Computed values

iron chloride (FeCl2) (P42/mnm) by PBEsol (remark: not the ground state) → net magnetic moment μ 1.33 Bohr magnetons per atom [lab value: FeCl2 (R-3m): saturation moment per atom = 1.467 μB (single crystal, in a saturating field, 4.2 K, saturation magnetisation above the metamagnetic transition)]
gadolinium tin oxide (Gd2Sn2O7) (Fd-3m), biaxial ε_∥ = -3%, (001) plane by PBE → net magnetic moment μ 1.27 Bohr magnetons per atom
Ni2Ti2N3F3 (R3) by PBE → net magnetic moment μ 0.40 Bohr magnetons per atom
B2 CoFe (Pm-3m) by revPBE → net magnetic moment μ 2.29 Bohr magnetons per atom [lab value: saturation moment per atom = 2.35 μB (CsCl type (B2), atomically ordered)]